Calculated properties

crystal & symmetry & case & functional & remark & result & experiment \\
\hline
Ba3O5Si & I4/mcm & - & r2SCAN+rVV10 & - & bulk modulus 88 GPa & - \\
CuIn2PS2 & I-4m2 & - & DD-r2SCANH with spin-orbit coupling & - & calculated band gap 0.82 eV & - \\
Hf4MnZn3 & P4/mmm & - & r²SCAN & - & shear modulus 66 GPa; Young's modulus 170 GPa & - \\
NTi2Zn & Cmcm & - & r²SCAN & - & root-mean-square Fermi velocity 2.87 10⁵ m/s; plasma frequency along a 3.71 eV; plasma frequency along b 2.42 eV; plasma frequency along c 2.61 eV & - \\
zircon-type BO4Ta & - & - & r²SCAN & - & volume 8.8 Å³/atom & volume 8.82 Å³/atom (diffraction) \\
AsBePSn & Cc & - & r²SCAN & - & lattice thermal conductivity in its best direction at 300 K by the Boltzmann equation in r2SCAN 28.78 W/(m K) & - \\
CaV2O6 & C2/m & - & r2SCAN+rVV10 & - & lattice thermal conductivity in its best direction at 300 K by the Boltzmann equation in r2SCAN 5.95 W/(m K) & - \\
AcGa2Ir3 & P6/mmm & - & r²SCAN & - & density 14.38 g/cm³; energy above competing phases -63 meV/atom; cohesive energy 5.83 eV/atom; states at Fermi level 0.52 per eV per atom & - \\
ordered Sr0.8Ca0.2O & R-3m & - & PBE0 & without LO-TO splitting & top optical phonon 490 cm-1 & - \\
ZnBeSe2 & I-42d & (110) surface & r²SCAN & - & surface energy 0.48 J/m2 & - \\
GeTeTm2 & R-3m & - & r2SCAN+rVV10 & without scattering by electrons; metallic, and in good metals electrons carry most of the heat; the lattice part leaves out scattering by electrons, so may be too high & lattice thermal conductivity along a at 300 K by the Boltzmann equation in r2SCAN 13.99 W/(m K); lattice thermal conductivity along b at 300 K by the Boltzmann equation in r2SCAN 13.99 W/(m K); lattice thermal conductivity along c at 300 K by the Boltzmann equation in r2SCAN 12.17 W/(m K); mean lattice thermal conductivity with one isotope of each element at 300 K by the Boltzmann equation in r2SCAN 13.67 W/(m K); lattice thermal conductivity in its best direction at 300 K by the Boltzmann equation in r2SCAN 13.99 W/(m K) & - \\
As2BiS4 & P1 & - & r2SCAN+rVV10 & - & shear modulus 12 GPa; Young's modulus 31 GPa & - \\
Ce3HfSb5 & P63/mcm & - & r²SCAN & the magnetic order is undecided & net moment 0.11 μB/atom & - \\
AgGa2AsSe2 & I-4m2 & gap: G0W0 & r2SCAN with the gap of G₀W₀@r2SCAN, with independent particles & - & highest principal long-wave refractive index 2.96; energy of the single oscillator that stands for its dispersion 2.6 eV & - \\
CoO2 & C2/m & - & r2SCAN+U & - & net moment 0.00 μB/atom & - \\
Nb2O6Sr & C2/c & - & r2SCAN+rVV10 & - & shear modulus 60 GPa; Young's modulus 154 GPa & - \\